Calculated properties

crystal & symmetry & system & theory & remark & result & experiment \\
\hline
cesium silver bismuth chloride double perovskite & Fm-3m & geometry from r2SCAN plus rVV10 nonlocal correlation & G0W0 from PBE & - & calculated band gap 3.41 eV & band gap = 2.77 eV (cubic double perovskite, powder, optical absorption) \\
Pd2Ni2Zr2HfSb4 & Pm & - & r2SCAN & - & universal anisotropy index 0.43 & - \\
V2O5 & Cmcm & F on O's site, site 8f at 0 0.04 0.12, in equilibrium with the phases into which the crystal would decompose & r²SCAN+rVV10 with HSE06 band edges & - & formation energy with Fermi level in mid gap 0.26 eV & - \\
AlP0.4375Sb0.5625/In0.875Ga0.125P on InP(001) & - & - & HSE06 + SOC & the electron barrier from the first layer into the second and hole barrier from the first layer into the second missed their lab checks & electron barrier from the first layer into the second -0.455 eV & - \\
C14 Mg2Y & - & neutral missing yttrium atom, Y-rich limit & r2SCAN & ends as Mg on Y's site beside a vacancy of Mg & formation energy 1.61 eV & - \\
AlNaF5 & C2/c & - & r²SCAN shifted to the HSE06 gap & - & direct absorption at 589 nm 12 per μm & - \\
SnHgCu2TeSe3 & Cm & - & r²SCAN+rVV10 & - & field gradient Vzz (Hg) -3.07 ×10²¹ V/m²; field gradient's asymmetry (Hg) 0.46 & - \\
AuNiS2 & R-3m & - & r2SCAN & - & quadrupole coupling size (Au) 600 MHz; highest NQR line (Au) 300 MHz & - \\
GaPtNb2 & P4/mmm & - & r2SCAN & - & field gradient Vzz (Pt) -22.4 ×10²¹ V/m²; field gradient's asymmetry (Pt) 0.00 & - \\
chalcopyrite-type CuPN2 & - & - & GW (G0W0 from r²SCAN) & - & calculated least direct gap 3.54 eV; calculated band gap with spin-orbit coupling 3.25 eV; calculated least direct gap with spin-orbit coupling 3.50 eV & - \\
MoW3Te2Se6 & P-6m2 & - & r²SCAN + SOC & The undoped crystal's own electrons and holes change the coefficient by 10 μV/K or more up to 10¹⁸ per cm³ at 600 K and up to 10¹⁹ at 900 K, and the second set's often at heavier doping and lower temperature too. Those values, of which some even have their sign reversed, hang on the gap, and on giving electrons and holes the same relaxation time. r2SCAN usually makes a gap too narrow. HSE06 gives these bands a gap of 1.08 eV & undoped Seebeck coefficient (c, 600 K) -845 μV/K; undoped Seebeck coefficient (c, 900 K) -652 μV/K & - \\
AuPd3Y2Ge4 & P-4m2 & - & r2SCAN & - & field gradient Vzz (Au) -4.04 ×10²¹ V/m²; field gradient's asymmetry (Au) 0.00; quadrupole coupling size (Au) 53.4 MHz; highest NQR line (Au) 26.7 MHz & - \\
CoCr2B2 & P4/mbm & - & r2SCAN & - & mean field temperature 1370 K; Curie Weiss temperature 1340 K & - \\
SnCu2O3 & Imm2 & conduction-band electrons & HSE06 + SOC & - & highest power factor over relaxation time (300 K) 1.6 ×10¹⁰ W/(m K² s); highest power factor over relaxation time (600 K) 5.1 ×10¹⁰ W/(m K² s); highest power factor over relaxation time (900 K) 9.8 ×10¹⁰ W/(m K² s) & - \\
Ba3YInS6 & R-3c & electrons & HSE06 + SOC & - & Seebeck coefficient at 300 K (doping 1e+21 per cm³) -72 μV/K & - \\
FeAs4 & C2/m & electrons & HSE06 + SOC & - & Seebeck coefficient at 600 K (doping 1e+18 per cm³) -574 μV/K; Seebeck coefficient at 600 K (doping 1e+19 per cm³) -384 μV/K; Seebeck coefficient at 600 K (doping 1e+20 per cm³) -207 μV/K; Seebeck coefficient at 600 K (doping 1e+21 per cm³) -76 μV/K & - \\